Al5InGa2P6As2 [P1], neutral As-on-P antisite (site 6 of 6), 32-atom cell, from the pure elements by PET-OMat-S (machine-learned potential) => defect formation energy 0.22 eV
C54 TiGe₂(010) slab [Fddd], d_slab = 10.7 Å by vdW-DF2 => electronic density of states near the Fermi level (within about 0.2 eV) 0.539 states/eV per atom
trigonal gallium aluminum nitride GaAlN₂(112̄0) slab [P3m1], d_slab = 4.7 Å by DFT (LDA) (remark: doubtful: it includes the strain energy of another functional's geometry) => γ_surf 2.37 J/m^2
monoclinic lithium lanthanum tantalum oxide LiLa₂TaO₆(010) slab [P2₁/c], d_slab = 11.5 Å by DFT (PBEsol) => conduction band minimum below the vacuum level 2.14 eV
trigonal HfSSe [P3m1] by PBE+D3(BJ) => cell parameter a 3.662 angstrom, c-axis lattice parameter 17.77 angstrom
orthorhombic AuCuSn₂ intermetallic [Imm2], (010)-oriented surface, d_slab = 5.3 Å by DFT (PBE) => electronic density of states near the Fermi level (within about 0.2 eV) 0.592 states/eV per atom
CuPt-ordered AlGaAs₂, neutral interstitial As, supercell size: 28 atoms by DFT (PBEsol) => max. displacement of host atoms 1.289 angstrom
trigonal rubidium lithium copper telluride RbLiCu₂Te₂ [P3̄m1], neutral Cu vacancy, 24-atom supercell, referenced to the pure elements by PBE+D3(BJ) (remark: doubtful: it includes the strain energy of another functional's geometry) => defect formation energy -0.12 eV
CdGeCl₆, 2D slab by optB88-vdW => ionization potential 7.78 eV
cubic CdSe(110) slab [F4̄3m], d_slab = 8.8 Å by DFT (r2SCAN) => ionization potential 6.00 eV; vs experiment: CdSe (wurtzite, P63mc): ionisation energy = 6.62 eV ((110) face, photothreshold)
MnP-type PtSi(001) slab, d_slab = 14.8 Å by DFT (PBEsol) => γ_surf 1.73 J/m^2
rhombohedral Al₂AsSb [R3m] by MACE-MPA-0 (machine-learned potential) => mean atomic volume 26.4 A^3/atom
monoclinic hafnium zirconium titanium nitride HfZr₂Ti₂N₅ [C2/m], neutral Ti vacancy, 30-atom supercell, referenced to the pure elements by DFT (PBEsol) => defect formation energy 3.00 eV
ZrSnTe4 [P-3m1], In substituting for Sn, 1 in 4 by DFT (r2SCAN) => electronic density of states near the Fermi level (within about 0.4 eV) 0.330 states/eV per atom
beta-InSe, 2D slab, number of layers: 2 by r²SCAN+D3(BJ)-ATM+SOC => conduction band minimum below the vacuum level 4.40 eV; vs experiment: InSe (layered, R3m): electron affinity = 4.45 eV (few layers)
zinc-blende ZnSe [F-43m], (110) surface, 10.1 Å film by DFT (LDA) => conduction band minimum below the vacuum level 4.37 eV; vs experiment: electron affinity = 4.12 eV ((110) face, photoemission ionisation energy minus band gap)